First-principles data

PBEsol run on KTaAs2 (I-42d) (remark: without LO-TO splitting) finished: highest zone-center phonon frequency = 296 cm⁻¹
PBEsol run on GeMn₂Rh (P4/mmm) finished: lowest optical phonon at the zone centre (negative if imaginary) = 159.1 cm⁻¹
PBEsol run on GaIn₂N₄Sc (Cm), +2% biaxial strain in the (100) plane, other dimensions held finished: theoretical band gap = 0.8 eV
LDA run on PtAl (P4/nmm) finished: formation energy = -1.0 eV per atom [lab value: PtAl (P213): formation enthalpy = -47.95 kcal/mol, or -1.04 eV/atom (298 K)]
r2SCAN run on HfTa₂W₅ (Pmm2) finished: electron-phonon coupling constant λ = 0.955, electrons' mean free path at 300 K = 2.126 nm
N12 run on stannite Cu₂HgS₄Sn, +2% uniaxial strain along [110] finished: energy relative to the unstrained cell = 1.806 meV/atom, uniaxial stress, positive in tension = 1.506 GPa
r2SCAN+D3(BJ)-ATM run on CaN₄Sn₂Sr (P4mm) finished: formation energy = -0.5 eV per atom
PBEsol run on TaMoCo6 (P-6m2), on the lattice of TaMoRh6 finished: net magnetic moment = 0.4 μB per atom
PBEsol run on R-diniobium pentoxide, +2% uniaxial strain along [010] (remark: without LO-TO splitting) finished: highest zone-center phonon frequency = 807 cm⁻¹ [lab value: unstrained Nb2O5 (N, C2/m): highest zone-centre phonon = 995 cm⁻¹ (298 K)]
PBEsol run on ilmenite-type zinc metagermanate, +3% biaxial strain in the (11-20) plane, other dimensions held finished: static dielectric constant = 21
HSE03 run on WC-type molybdenum monophosphide finished: density of states within about 0.2 eV of the Fermi level = 0.312 states/eV per atom, mean Fermi velocity = 7.409 10⁵ m/s
WC run on Ag₂AlPd₂ (I4/mmm), +3% shear strain between [100] and [001] finished: density of states within about 0.2 eV of the Fermi level = 0.293 states/eV per atom, energy relative to the unstrained cell = 3.415 meV/atom, shear stress = 2.459 GPa
LAK run on VZr2S3Se3 (P3m1) finished: density of states within about 0.2 eV of the Fermi level = 0.195 states/eV per atom, spin polarisation near the Fermi level = 77.29 %, largest spin moment on one atom = 1.465 μB
HSEsol run on Lu₂S₄Sr (Fd3̄m) finished: theoretical band gap = 3.5 eV
rMS-RPBEl run on PbHfO₃ (lead hafnium oxide) (R3m) finished: volume = 15 Å³ per atom [lab value: PbHfO3 (Pbam): volume = 13.97 Å³/atom (diffraction)]
AM05 run on AgCuGaIr (F4̄3m) finished: density of states within about 0.2 eV of the Fermi level = 0.372 states/eV per atom, mean Fermi velocity = 7.309 10⁵ m/s
vdW-DF2 run on AgAu₂In₂Ni₃ (C222) finished: theoretical band gap = 0.0 eV
r2SCAN+D4 run on trigonal silver(I) dicyanamide, +3% uniaxial strain along [1-100] finished: energy relative to the unstrained cell = 0.452 meV/atom, uniaxial stress, positive in tension = 0.346 GPa
HSE06 run on LaLuCu2O2Te2 (P4mm), on the lattice of LaLuCu2O2Se2 finished: theoretical smallest direct gap = 2.100 eV
PBEsol run on F₆HgMo (R3̄m) (remark: doubtful: two programs disagree under PBEsol) finished: theoretical smallest direct gap = 0.853 eV
r2SCAN run on Cs₂I₂KNaO (Immm), +2.4% biaxial strain in the (001) plane (remark: doubtful: two programs disagree under PBEsol) finished: lowest optical phonon at the zone centre (negative if imaginary) = 22.29 cm⁻¹
PBEsol run on CdF₆Rb₂Zn (Fm3̄m) finished: formation energy = -2.5 eV per atom
PBEsol run on Y2HfNiCu2Al3 (Amm2) finished: elastic Debye temperature = 314.9 K
SevenNet-0 (machine-learned potential) run on BaCd₂ (Fd3̄m) (remark: without LO-TO splitting) finished: highest zone-center phonon frequency = 90 cm⁻¹